{"compound": "Ga3Al3Rh4Ir2", "space_group": "Pmmm", "system": "+1.6% [100] uniaxial strain", "method": "PBEsol", "volume [Å³/atom]": 13}
{"compound": "Zn8Ge", "space_group": "I4/mmm", "method": "HSE06", "calculated band gap [eV]": 0.0}
{"compound": "ZrS", "space_group": "P4/nmm", "system": "-1% uniaxial strain along [100]", "method": "r2SCAN", "lattice constant c [Å]": 5.571, "density [g/cm³]": 5.693, "mean distance to the nearest neighbour [Å]": 2.620, "shortest distance from Zr to its first shell of neighbours [Å]": 2.620, "longest distance from Zr to its first shell of neighbours [Å]": 2.877, "mean transverse strain [%]": 0.443, "observed": "unstrained ZrS (tetragonal, P4/nmm): a = 3.55, c = 6.31 Å"}
{"compound": "Ga2TeSe", "space_group": "Ima2", "system": "(001) plane strained biaxially by +3%", "method": "evGW0@r2SCAN", "calculated band gap [eV]": 0.8, "observed": "GaTe0.5Se0.5 (alloy, monoclinic, C2/m): band gap 1.8 eV (nanostructure, photoluminescence)"}